Computed values

formula & symmetry & method & remark & result & experimental value \\
\hline
CoPt & Pm-3m, No. 221 & DFT (PBE) & - & density 15.37 g/cm³; mean distance to the nearest neighbour 2.613 Å; lattice constant a 3.017 Å; mean distance from the Pt site to its 8 nearest neighbours 2.613 Å & CoPt (P4/mmm): density 15.5 g/cm³ (equiatomic permanent-magnet alloy) \\
Bi$_{2}$S$_{3}$Sb & P3m1, No. 156 & PBE+D3(BJ) & - & density 6.781 g/cm³; mean distance to the nearest neighbour 2.802 Å; lattice constant a 4.061 Å; lattice constant c 21.80 Å; mean distance from the S site to its first shell of neighbours 2.894 Å & - \\
chalcopyrite CuAlS2 & I-42d & DFT (PBEsol) & - & density 3.548 g/cm³; mean distance to the nearest neighbour 2.271 Å; lattice constant a 5.258 Å; lattice constant c 10.47 Å; mean distance from the S site to its 4 nearest neighbours 2.274 Å & density 3.47 g/cm³ (chalcopyrite), a = 5.323 Å \\
As$_{3}$Ga$_{5}$Sb$_{2}$ & I-4m2, No. 119 & DFT-LDA & - & density 5.574 g/cm³; mean distance to the nearest neighbour 2.487 Å; lattice constant a 4.105 Å; lattice constant c 28.88 Å; mean distance from the Sb site to its 4 nearest neighbours 2.584 Å & - \\
IrSe$_{4}$Ti & P2/m, No. 10 & rVV10 & - & density 7.070 g/cm³; mean distance to the nearest neighbour 2.558 Å; lattice constant a 5.928 Å; lattice constant b 3.682 Å; lattice constant c 5.987 Å; β of the conventional cell 92.04 ° & - \\
Cu$_{3}$O$_{14}$Pb$_{3}$Sb$_{2}$W & P321, No. 150 & DFT (PBE) & - & density 6.777 g/cm³; mean distance to the nearest neighbour 1.978 Å; lattice constant a 8.721 Å; lattice constant c 5.445 Å; mean distance from the Cu site to its 4 nearest neighbours 1.981 Å & - \\
MnPdS$_{2}$ & Pmm2, No. 25 & DFT (PBEsol) & not the ground state & density 5.136 g/cm³; mean distance to the nearest neighbour 2.299 Å; lattice constant a 3.416 Å; lattice constant b 6.256 Å; lattice constant c 6.823 Å; mean distance from the Mn site to its 4 nearest neighbours 2.304 Å & - \\
CoCuOS & Cm, No. 8 & DFT (PBEsol) & - & density 5.325 g/cm³; mean distance to the nearest neighbour 1.994 Å; lattice constant a 5.651 Å; lattice constant b 3.246 Å; lattice constant c 6.104 Å; β of the conventional cell 108.2 ° & - \\